Task: estimate the PBEsol result for cubic VCaO₃.
Answer: density of states within about 0.2 eV of the Fermi energy 0.298 states/eV per atom

Q: What does PW91 give for rock salt InN [Fm-3m, cubic]?
A: The average volume per atom is 13.0 Å³/atom.
Experimentally, InN (P63mc) has a volume of 15.39 Å³/atom (diffraction).

Q: What does optB88-vdW give for orthorhombic Ta₂CN [Imm2, orthorhombic] (ordered, space group Imm2, 62% unlike pairs)?
A: The calculated energy gap is 0.00 eV.

Task: estimate the PBE result for orthorhombic GaZrSrSb [Amm2, orthorhombic].
Answer: density of states within about 0.2 eV of the Fermi energy 0.652 states/eV per atom and average Fermi velocity 3.418 10⁵ m/s

Task: estimate the WC result for triclinic Cd₃ZnBe₂Se₆ [P1, triclinic] (remark: doubtful: it includes the strain energy of another functional's geometry).
Answer: ΔHf -0.63 eV atom⁻¹

Task: estimate the PBEsol result for a sheet of PdPtAsI (+2% biaxial strain in its plane).
Answer: mean nearest-neighbor separation 2.563 Å, thickness d from the bottommost to the topmost atom 3.439 Å, shortest bond length from As to its first coordination sphere 2.405 Å and maximum distance from As to its first-shell neighbors 2.405 Å

Task: estimate the PBE result for cubic Mn₂ZnSe₄ [Fd-3m, cubic] (-1.2% isotropic strain within the (001) plane).
Answer: average volume per atom 21.7 Å³/atom

Q: What does PBE give for orthorhombic RuBaO₃ [Imma, orthorhombic] (constrained to the SrRuO₃ lattice)?
A: The magnetic moment per atom is 0.30 μB per atom.
In the lab, unstrained RuBaO3 (3C cubic perovskite, Pm-3m) shows a saturation moment per atom of 0.16 μB.

Q: What does MACE-MPA-0 (machine-learned potential) give for trigonal Zn₂CdMgS₄ [P3m1, trigonal] (+0.5% isotropic strain within the (0001) plane)?
A: The energy difference ΔE with respect to the unstrained lattice is 0.373 meV per atom and the avg. in-plane stress (+ = tension) is 0.530 GPa.

Q: What does r2SCAN give for rhombohedral Fe₄NiZnO₈ [R3m, rhombohedral]?
A: The magnetic moment per atom is 1.57 μB per atom.
In the lab, Zn0.5Ni0.5Fe2O4 (alloy, spinel, Fd-3m) shows a saturation moment per atom of 0.714 μB (low temperature).

Q: What does LAK give for layered perovskite MoSr₂O₄ [I4/mmm, tetragonal] (P = 2 GPa)?
A: The density of states within about 0.2 eV of the Fermi energy is 0.321 states/eV per atom.

Task: estimate the SCAN result for a sheet of BiIn2SbTe6 (-1% uniaxial strain along a shortest lattice vector).
Answer: calculated minimum vertical band gap 0.260 eV